| crystal | space group | case | functional | cell volume per atom [Å3/atom] | measured |
|---|---|---|---|---|---|
| Sc3FeBC3 | Cm | - | SevenNet-0 (machine-learned potential) | 11.6 | - |
| Ga₄PAs₃ | No. 160 | (0001)-plane biaxial strain: +1% | GFN1-xTB (tight binding) | 23.9 | - |
| barium strontium titanium oxide BaSrTi₂O₆ | No. 8 | (001)-plane biaxial strain: +1.5% | MACE-MPA-0 (machine-learned potential) | 13.1 | - |
| Fe-Co-Ni compound Fe₂CoNi | No. 225 | at a pressure of 6 GPa | SevenNet-l3i5 (machine-learned potential) | 10.5 | - |
| β-Sn | No. 141 | (001)-plane biaxial strain: +2% | DFT (PBE) | 29.1 | unstrained Sn (I41/amd): volume = 27.05 Å³/atom (diffraction) |
| Co-Cu-Al compound CoCuAl | No. 156 | - | DFT (PBE) | 12.5 | - |
| MnMoN2 | P-6m2 | at 9 GPa | DFT (PBEsol) | 8.8 | - |
| B2 NiTi | No. 221 | - | PET-OMAD-S (machine-learned potential) | 13.1 | NiTi (P21/m): volume = 13.68 Å³/atom (diffraction) |
| hcp Fe | P63/mmc | - | MEAM (force field) | 11.8 | Fe (Im-3m): volume = 11.64 Å³/atom (10 K, diffraction) |
| CsCl-type LiAg | Pm-3m | +2% uniaxial strain along [110] | r2SCAN+D4 | 15.4 | unstrained LiAg (Pm-3m): volume = 15.90 Å³/atom (diffraction) |
| VGe2Sb | P3m1 | at 2 GPa | r2SCAN+D3(BJ) | 21.7 | - |
| W2Mo2SeS7 | Cm | +1% biaxial strain in the (100) plane | GFN1-xTB (tight binding) | 17.8 | - |